In experiments on EuHg (Pm-3m), the volume is 29.21 Å³/atom (diffraction). rhombohedral EuHg (space group #166) was studied in PET-OMat-S (machine-learned potential) (remark: doubtful: it relaxed to a cell whose proportions differ from the given one's by over 8%), where its V/N equals 34.7 A^3/atom. Within DFT (r2SCAN), Ti2FePdBi2 (space group I-42d) (at 2.5 GPa) is found to have a V/N of 19.1 A^3/atom. Within DFT (r2SCAN), triclinic CuNiPt2 (space group #2) (remark: doubtful) is found to have a V/N of 13.3 A^3/atom. BaSrPb2Se4 (space group P2/m) was studied in PET-MAD-S 1.6 (machine-learned potential), where its V/N equals 31.6 A^3/atom. monoclinic Cr2Ga2S5Se (space group #8) (no spin) was studied in rev-vdW-DF2, where its V/N equals 17.8 A^3/atom. Within rev-vdW-DF2, trigonal HfS6TiV (space group #156) is found to have a V/N of 19.3 A^3/atom. hexagonal AlPt2Y (space group #194) was studied in DFT (PBEsol), where its V/N equals 18.2 A^3/atom. cubic InMo4Ti (space group #216) was studied in MS-B86bl, where its V/N equals 17.2 A^3/atom. triclinic Br2CuFeI2 (space group #1) was studied in MACE-MPA-0 (machine-learned potential), where its V/N equals 37.1 A^3/atom. monoclinic IIn2LiTe3 (space group #8) was studied in DFT (r2SCAN), where its V/N equals 36.9 A^3/atom. tetragonal Ba2O6TaY (space group #123) was studied in DFT (PBEsol), where its V/N equals 15.0 A^3/atom. tetragonal Ge2Ni2PdPt (space group #99) was studied in SevenNet-0 (machine-learned potential), where its V/N equals 13.9 A^3/atom. Within DFT (PBEsol), orthorhombic AgBaLuS3 (space group #63) (-1% biaxial strain in the (001) plane) is found to have a V/N of 22.4 A^3/atom. tetragonal ordered Cs0.5Na0.5Br (space group #129) was studied in hybrid DFT (HSE06), where its V/N equals 39.5 A^3/atom. monoclinic HgMg2SSe3Zn (space group #6) (at 2 GPa) was studied in hybrid DFT (HSE06), where its V/N equals 24.5 A^3/atom. orthorhombic AgCoRuV (space group #47) was studied in AM05, where its V/N equals 13.0 A^3/atom. As measured, C14H10N4O4 (P-1) has a volume of 10.53 Å³/atom (298 K, diffraction). Within HSE06+D3(BJ), C14H10N4O4 (space group P-1) is found to have a V/N of 10.5 A^3/atom. tetragonal O6Pb2RuTa (space group #123) was studied in DFT-LDA (remark: doubtful), where its V/N equals 12.4 A^3/atom. Experiment gives C2H7N3O2 (P-1) at ambient pressure a volume of 7.98 Å³/atom (293 K, diffraction). Within rVV10, triclinic C2H7N3O2 (space group #2) (at 1 GPa) is found to have a V/N of 7.5 A^3/atom. Within DFT (r2SCAN), orthorhombic Cu2S2Se2SiZn (space group #42) (at 4 GPa) is found to have a V/N of 18.6 A^3/atom. tetragonal Cd2SSe3Zn2 (space group #113) was studied in hybrid DFT (HSE06), where its V/N equals 25.0 A^3/atom. tetragonal Nb2NiRu6Ta3 (space group #99) was studied in SevenNet-l3i5 (machine-learned potential), where its V/N equals 15.6 A^3/atom. Ti4ZnRh (space group P4/nmm) (at 4 GPa) was studied in DFT (r2SCAN), where its V/N equals 15.3 A^3/atom. Within WC, monoclinic As3F3Ga4 (space group #8) is found to have a V/N of 18.8 A^3/atom.